Ga5P3As2 in R3m | PBE0 | calculated energy gap 2.39 eV; vs experimental value: GaAs0.4P0.6 (alloy, F-43m): band gap = 2.1 eV (300 K)
AuAg in R-3m | LDA | DOS within ~0.4 eV of E$_F$ 0.287 states/eV per atom
CuZnCd$_2$Mg$_2$O$_6$ in Cm | PBEsol | total magnetic moment per atom 0.08 μB/atom
InGaAlAs3 in Imm2, (010) surface, 6.2 Å film | HSE06@PBE | ionization potential 5.38 eV
NbHfCN in R3m, neutral Hf-site vacancy, 28-site supercell | PBE | average outward relaxation of the first-neighbor shell around the defect 0.069 angstrom | maximum atomic displacement in the host lattice 0.166 angstrom
Sn$_2$Na in C2/m | r2SCAN (remark: doubtful: it includes the strain energy of another functional's geometry) | heat of formation -0.18 eV/atom; vs experimental value: formation enthalpy = -62.75 kJ/mol (298 K, acid solution calorimetry)
Al$_6$InP$_7$ in Cm, neutral antisite In on the Al sublattice (site 4 of 6), 42-site supercell | PBE (remark: doubtful) | calculated widest band gap in the vicinity of the Fermi level 1.125 eV
WC-type molybdenum phosphide, (11$\bar{2}$0)-oriented surface, 11.2 Å thick | r2SCAN | DOS within ~0.2 eV of E$_F$ 0.655 states/eV per atom
MoWSe$_4$ in C2/m, sheet, 1-layer slab | LDA | ionization potential 5.56 eV
B31 manganese phosphide, (001)-oriented surface, 8.8 Å thick | MS2 | work function 4.96 eV
SnMgO$_2$ in P2$_1$/m, (010)-oriented surface, 7.0 Å thick | PBEsol | electron affinity χ 2.89 eV
SnGeSb$_4$Te$_8$ in C2/m, sheet, 1-layer slab | LDA | calculated energy gap 0.54 eV
RuNbO4 in Cmmm, (100) surface, 13.0 Å film | PBE | DOS within ~0.2 eV of E$_F$ 0.697 states/eV per atom
Sc$_2$InN$_3$ in P3m1 | HSE06 | calculated widest band gap in the vicinity of the Fermi level 2.859 eV | calculated energy gap between occupied and unoccupied states 2.859 eV
KNbO3 in Amm2, neutral Nb vacancy, 30-atom cell | HSE06@PBE (remark: doubtful) | calculated widest band gap in the vicinity of the Fermi level 2.770 eV
FeB-type titanium monoboride, (001)-oriented surface, 4.6 Å thick | LDA (remark: doubtful: it includes the strain energy of another functional's geometry) | surface energy σ 3.57 J/m2
Al$_2$GaIn$_2$P$_5$ in R3m | r2SCAN+SOC (remark: doubtful: it includes the strain energy of another functional's geometry) | heat of formation -0.52 eV/atom
Hf2S3Se in Cm, sheet, 3 layers | LDA (remark: doubtful) | electron affinity χ 5.46 eV
HfZrTa2Te8 in P2/m, Nb(Ta) (site 2 of 2), site fraction 1/4 | PBE+D3(BJ) | DOS within ~0.4 eV of E$_F$ 0.476 states/eV per atom
Sn$_3$SiO$_8$ in C2/m, neutral Sn-site vacancy (site 1 of 2), 36-atom host supercell, chemical potentials taken from the elemental phases | PBE | formation energy 10.03 eV
InScLa$_2$O$_6$ in P2$_1$/c, (010)-oriented surface, 11.7 Å thick | PBEsol | ionization potential 5.71 eV
marcasite-type nickel diarsenide, (001)-oriented surface, 8.9 Å thick | PBEsol | work function 4.87 eV
GaAlInScN$_4$ in Pm | PBE | heat of formation -0.78 eV/atom
Ti2Nb5 in C2/m | PBE | minimum nearest-neighbour distance 2.783 angstrom